Computed values

* hexagonal TaP in P6̄m2, (112̄0) slab, 13.1 Å film: GGA-PBEsol avg. NN distance rNN 2.489 Å, separation of the film's two opposite outermost atomic planes 11.59 Å, shortest interatomic distance 2.444 Å
* hexagonal Al₂SeS in P6₃mc, atomically thin sheet, 1 layer: LDA CBM depth below vacuum 4.08 eV
* cubic Ti₄PdPt₃Sn₄ in P4̄3m: r²SCAN volume per atom 19.8 Å³/atom
* tetragonal Mg₃MnTe₄ in P4̄m2, Mgᵢ⁰, 32-atom cell: GGA-PBE net spin magnetisation per cell 0.001 μB, largest atomic spin magnetic moment 4.014 μB
* cubic Ge₅SiN₈ in F4̄3m, Si_Ge⁰ (4-fold site), 28-atom cell, from the pure elements: PET-OMAD-S (machine-learned potential) E_f -1.89 eV
* trigonal Ta₂N in P3̄1m: GGA-PBEsol cell length a 5.267 Å, lattice constant c 4.917 Å [experimental value: a = 5.285, c = 4.919 Å (β)]
* orthorhombic TaNbP₂ in Imm2: GGA-PBE cell length a 3.340 Å, cell parameter along the b axis 3.344 Å, lattice constant c 34.28 Å
* MgPbO2 in P4/nmm, (100) surface, 4.0 Å film: HSE06@PBE ionization potential (IP) 5.55 eV
* tetragonal NiAl₂ in I4/mmm, V_Ni⁰, 27-atom cell: GGA-PBEsol density of electronic states g(E) within roughly 0.4 eV on either side of the Fermi level 0.286 states/eV per atom
* α-quartz SiO₂ in P3₂21, (0001) slab, 7.3 Å film: WC (remark: doubtful: it includes the strain energy of another functional's geometry) surface formation energy 2.41 J m⁻² [experimental value: SiO2 (quartz, P3121): mean surface energy 0.78 J/m² (powder)]
* ScSbSTe2 in Cm, sheet, 1 layer: PBE+D3(BJ) avg. NN distance rNN 2.751 Å, out-of-plane distance between the outermost atoms 7.096 Å, cell length a 3.977 Å, cell parameter along the b axis 7.024 Å
* B2 CoAl, V_Co⁰, 32-atom cell: GGA-PBEsol density of electronic states g(E) within roughly 0.4 eV on either side of the Fermi level 0.445 states/eV per atom
* rock salt BaS in Fm3̄m, (110) slab, 6.8 Å film: PET-OMat-S (machine-learned potential) surface formation energy 0.70 J m⁻²
* hexagonal CO₂ in P6₂22: MACE-MPA-0 (machine-learned potential) heat of formation -0.72 eV/atom
* half-Heusler MnPtSb, (110) slab, 6.6 Å film: BLYP (remark: doubtful: it includes the strain energy of another functional's geometry) surface formation energy 0.71 J m⁻²
* tetragonal HfSiO₄ in I4₁/amd: r²SCAN heat of formation -3.45 eV/atom [experimental value: formation enthalpy -2050 kJ/mol (powder, 298 K, drop solution calorimetry)]
* trigonal Al₃Sb₂As in P3m1, Ge_Al (next to 1 As and 3 Sb), 1 in 12: r2SCAN+rVV10 (remark: doubtful: the moment doesn't fit the electron count, so bands are partly filled on this k-mesh) calculated width of the largest electronic gap close to EF 0.271 eV, calculated occupied-unoccupied gap 0.000 eV
* monoclinic ZrSe₃ in P2₁/m, Seᵢ⁰, 32-atom cell: r²SCAN density of electronic states g(E) within roughly 0.4 eV on either side of the Fermi level 0.126 states/eV per atom
* rhombohedral TaSiC₂ in R3m, V_Ta⁰, 28-atom cell: optB86b-vdW density of electronic states g(E) within roughly 0.4 eV on either side of the Fermi level 0.244 states/eV per atom
* trigonal Ga₈Te₂SeS₅ in P3m1: PET-OMat-S+D3(BJ) (machine-learned potential) G_VRH 17.99 GPa, modulus of elasticity (Hill average) 45.28 GPa, elastic modulus C11 89.19 GPa, elastic modulus C12 23.38 GPa, elastic modulus C13 11.59 GPa, elastic modulus C33 37.84 GPa
* tetragonal KInTe₂ in I4/mcm: LDA (remark: doubtful: it includes the strain energy of another functional's geometry) heat of formation -0.66 eV/atom
* Al5P4As in Imm2, (100) surface, 5.8 Å film: r²SCAN surface formation energy 1.07 J m⁻²
* rhombohedral Ga₅BiAl₂O₁₂ in R3: GGA-PBEsol me* 0.47 m_0
* TaNbVN3 in P3m1: LDA density of electronic states g(E) within roughly 0.4 eV on either side of the Fermi level 0.151 states/eV per atom
* MgAgAs-type ScAuSn: vdW-DF-C09 (remark: doubtful: it includes the strain energy of another functional's geometry) heat of formation -0.75 eV/atom
* rhombohedral LaAuO₂ in R3̄m, (112̄0) slab, 7.8 Å film: MS2 ionization potential (IP) 4.43 eV
* monoclinic Li₅PCl₂ in P2/m, V_Li⁰ (site 3 of 5), 32-atom cell: HSE06 calculated width of the largest electronic gap close to EF 1.940 eV, calculated occupied-unoccupied gap 0.000 eV, largest atomic spin magnetic moment 0.115 μB
* tetragonal GaP in I4̄m2, Al_Ga, under +2.4% of biaxial strain in the (001) plane, 1 in 16: PET-OMat-S (machine-learned potential) ΔE_sub -0.41 eV
* orthorhombic Li₂Mg in Cmcm, Pb_Mg, 1 in 12: MACE-MPA-0 (machine-learned potential) ΔE_sub -1.01 eV
* ZrCl4 in P2/c: PBE+D3(BJ) (remark: doubtful) mh* (harmonic average over directions) 1.812 m_0
* monoclinic TiMoAl₄ in P2/m, (100) slab, 6.1 Å film: PET-OMat-S (machine-learned potential) surface formation energy 1.54 J m⁻²
* Ge2Si in C2/m, neutral Ge vacancy (next to 3 Ge and 1 Si), under +0.5% of biaxial strain in the (001) plane ({311} on the underlying cubic axes), 36-atom cell: HSEsol (remark: doubtful) net spin magnetisation per cell 2 μB